{"formula": "Ca₂Pt₂In₃Ga", "sg": "Cm", "xc": "r2SCAN", "density of states within about 0.4 eV of the Fermi level [states/eV per atom]": 0.385}
{"formula": "luzonite Cu₃AsS₄", "case": "nitrogen-for-sulfur substitution, substituted fraction x = 1/16", "xc": "r2SCAN", "density of states within about 0.4 eV of the Fermi level [states/eV per atom]": 0.331}
{"formula": "Ti6Ga2C", "sg": "P4/mmm", "case": "neutral Ti vacancy (12-fold site), 36-atom cell", "xc": "LDA", "density of states within about 0.4 eV of the Fermi level [states/eV per atom]": 1.001}
{"formula": "Co₂N (dicobalt nitride)", "sg": "Pnnm", "xc": "PBEsol", "volume [Å³ per atom]": 8.8, "experimental value": "volume = 9.52 Å³/atom (diffraction)"}
{"formula": "Nb₈Pt", "sg": "Fmmm", "xc": "r2SCAN+SOC", "density of states within about 0.4 eV of the Fermi level [states/eV per atom]": 0.855}
{"formula": "ZrTi5C6", "sg": "C2/m", "case": "(010) surface, 4.6 Å film", "xc": "HISS", "work function [eV]": 4.24}
{"formula": "SnGe", "sg": "P6₃/mmc", "xc": "PBEsol", "formation energy [eV per atom]": 0.03}
{"formula": "Ru₅Pt₇", "sg": "Cm", "case": "neutral platinum monovacancy (site 4 of 7), Pt-rich case, periodic cell with 36 atoms", "xc": "BEEF-vdW", "remark": "doubtful: it includes the strain energy of another functional's geometry", "formation energy [eV]": 1.22}